First-principles data

formula & symmetry & case & functional & remark & result & lab value \\
\hline
rhombohedral trinickel tellurate & R3 & - & optB86b-vdW & - & lattice constant a 5.113 Å; lattice constant c 13.814 Å & a = 5.103, c = 13.755 Å (diffraction) \\
La3CuGeSe7 & P63 & - & r2SCAN & - & volume 26.0 Å³/atom & volume 25.46 Å³/atom (diffraction) \\
thiospinel V₂CuS₄ & - & - & rVV10 & in its own antiferromagnetic order & net moment 0.00 μB/atom & - \\
orthorhombic In₂Ba₂Se₅ & Pbca & geometry optimized at the r²SCAN+rVV10 level & r²SCAN0 & - & calculated band gap 3.31 eV & - \\
cubic double perovskite barium zinc tungstate & - & - & PBE & - & volume 13.8 Å³/atom & volume 13.37 Å³/atom (diffraction) \\
tetragonal CeC2 & I4/mmm & - & PBE+D3 & - & spin moment of Ce 0.00 μB & ordered moment 1.74 μB (tetragonal, for Ce, 4.2 K) \\
tetragonal La₁₀OSe₁₄ & I4₁/acd & - & LDA & - & volume 25.2 Å³/atom & volume 26.70 Å³/atom (293 K, diffraction) \\
Eu3In2P4 & Pnnm & - & r2SCAN & - & volume 25.3 Å³/atom & volume 25.59 Å³/atom (90 K, diffraction) \\
dolomite CaMg(CO3)2 & R-3 & - & LAK & - & energy of formation -2.35 eV/atom & formation enthalpy -2333 kJ/mol (dolomite, 298.15 K) \\
IrSe2 & Pnma & on the r2SCAN structure & G0W0 from r²SCAN & - & calculated least direct gap 0.90 eV & - \\
tetragonal PdCs₂Se₈ & I4₁/acd & - & PBE & - & calculated least direct gap 1.23 eV & - \\
rhombohedral SnP₂S₆ & R3 & - & SCAN & - & volume 23.5 Å³/atom & - \\
iridarsenite (iridium diarsenide) & P2₁/c & using the r²SCAN-relaxed structure & LC-ωPBE & - & calculated band gap 5.49 eV & optical gap 1.0 eV (arsenopyrite type, powder, 298 K, approximate value, diffuse reflectance) \\
scheelite-type europium(II) tungstate & - & - & HSE06 & - & electronic permittivity 3.70 & electronic permittivity 3.24 (scheelite type) \\
orthorhombic CdDyCsSe₃ & Cmcm & geometry optimized at the r²SCAN+rVV10 level & r²SCAN0 & 4f levels left out & calculated least direct gap 4.10 eV & band gap 2.57 eV (single crystal, (010) face) \\
cubic Cr₂ZnSe₄ & Fd3̄m & - & r2SCAN & - & net moment 0.86 μB/atom & saturation moment per atom 0.82 μB (spinel, in a saturating field, 5 K, magnetometry) \\
orthorhombic perovskite OsNaO₃ & - & - & LAK & - & calculated least direct gap 1.10 eV & band gap 0.1 eV (extrapolated to 0 K, by optical conductivity) \\
trigonal bismuth tellurium iodide & P3m1 & - & AM05 & it relaxed far from the starting structure; without LO-TO splitting & top optical phonon 151 cm-1 & highest zone-centre phonon 150 cm⁻¹ (trigonal layered ambient-pressure phase, single crystal, polarised Raman spectroscopy) \\
cubic diamond (carbon) & - & - & PBE0 & of the electrons alone, at long wavelengths & refractive index 2.35; birefringence 0.000 & refractive index 2.417 (diamond, visible light); C (graphite, P63/mmc): size of the birefringence 0.5 (single crystal) \\
gamma-copper monochloride & - & - & B3LYP & - & lattice constant a 5.545 Å & a = 5.416 Å (sphalerite, 298 K) \\
orthorhombic aluminum oxide chloride & Pmmn & - & B3LYP & it relaxed far from the starting structure & volume 21.4 Å³/atom & volume 16.71 Å³/atom (diffraction) \\
NaV2O5 & Pmmn & on the r2SCAN+U structure & G0W0 from r²SCAN & by VASP & calculated band gap 1.81 eV & optical gap 0.9 eV (single crystal, 300 K, ellipsometry) \\
dimorphite (tetraarsenic trisulfide) & Pnma & - & vdW-DF2 & - & isotropic shear modulus 3.15 GPa; isotropic Young's modulus 8.43 GPa; isotropic Poisson's ratio 0.340; elastic constant C11 13.4 GPa; elastic constant C12 7.1 GPa; elastic constant C13 7.5 GPa & - \\
tetragonal cadmium diphosphide & - & - & PBEsol & - & static permittivity 11.7 & - \\